When MgCN2 (R-3m) is calculated with MS2, the average volume per atom is 11 Å3/atom. We ran rVV10 on AsP (P-3m1) and found that its average volume per atom is 24 Å3/atom. When 1T-HfTe2 (at 1 GPa) is calculated with r2SCAN+D3(BJ), the average volume per atom is 30 Å3/atom. We ran AM05 on AgPtTi4 (P4/mmm) and found that its average volume per atom is 16 Å3/atom. When InGa2Al2N5 (Cm) is calculated with PET-MAD-S 1.6 (machine-learned potential), the average volume per atom is 12 Å3/atom. When AgGaTe2 (R3m) is calculated with vdW-DF-cx, the average volume per atom is 31 Å3/atom. When AgGaTe2 (I-42d) is measured, the volume is 29.51 Å³/atom (diffraction). We ran HISS on Pd3Cs2Se4 (Fmmm) and found that its average volume per atom is 30 Å3/atom. When Ag2RuSc2 (I4/mmm) is calculated with HSE06, the average volume per atom is 18 Å3/atom. We ran PET-MAD-S 1.6 (machine-learned potential) on Cd3PbSeTe3 (Pmm2) and found that its average volume per atom is 36 Å3/atom. When Zn3Se2Te (C222) is calculated with r2SCAN, the average volume per atom is 25 Å3/atom. When Mg3HgZn4Te8 (P3m1) is calculated with PET-MAD-S 1.6 (machine-learned potential), the average volume per atom is 31 Å3/atom. We ran r2SCAN on PbSn3SSe2Te (Pmm2) and found that its average volume per atom is 29 Å3/atom. When Sn2Au2Ba (I4/mmm) is calculated with AM05 (remark: doubtful: it relaxed to a cell whose proportions differ from the given one's by over 8%), the average volume per atom is 26 Å3/atom. Experiment gives Sn2Au2Ba (P4/nmm) a volume of 25.76 Å³/atom (273 K, diffraction). When SiGe (P-6m2) is calculated with Tersoff (force field), the average volume per atom is 21 Å3/atom. We ran BLYP on Sn5Ge4Si (Imm2) (at 4 GPa) and found that its average volume per atom is 29 Å3/atom. When 1T-PdSe2 (P-3m1) (at 10 GPa) is calculated with r2SCAN, the average volume per atom is 18 Å3/atom. As measured, PdSe2 (Pbca) at ambient pressure has a volume of 21.20 Å³/atom (diffraction). When Zn2AuHf (F-43m) is calculated with MACE-MPA-0 (machine-learned potential), the average volume per atom is 17 Å3/atom. We ran SCAN on ZrRu2Sn (Fm-3m) and found that its average volume per atom is 16 Å3/atom. When Al3ScO6 (P-6m2) is calculated with r2SCAN, the average volume per atom is 10 Å3/atom. We ran PBEsol on AgBaO2 (P4/mmm) and found that its average volume per atom is 16 Å3/atom. When Cd4Zn2SeTe5 (P3m1) (-3% isotropic strain within the (0001) plane) is calculated with BEEF-vdW, the average volume per atom is 32 Å3/atom. We ran BEEF-vdW on MgCdPt2In2 (P-4m2) and found that its average volume per atom is 23 Å3/atom. When MoAu2 (C2/c) is calculated with SOGGA, the average volume per atom is 16 Å3/atom. When Ir2LaB2N (I4/mmm) (uniaxially strained by -0.8% along [001]) is calculated with HSE06, the average volume per atom is 13 Å3/atom.